Compound; Symmetry; Functional; Remark; Result; expt.
Ti2InGe; P4/mmm; HSE12s; -; calculated energy band gap 0.0 eV; -
Co2Pb3; P-4c2; DFT-PBEsol; doubtful; density of states within about 0.4 eV of the Fermi energy 0.763 states/eV per atom; -
barium metaphosphate (BaP2O6); C2/c, #15; DFT-r2SCAN; -; average volume per atom 13 Å³/atom; BaP2O6 (P212121): volume = 13.95 Å³/atom (293 K, diffraction)
Ru2CuAl2Ga; I4/mmm, #139; PET-OMat-S (machine-learned potential); -; wavenumber of the lowest-lying optical phonon at the Brillouin zone centre (negative if imaginary) 63.86 1/cm; -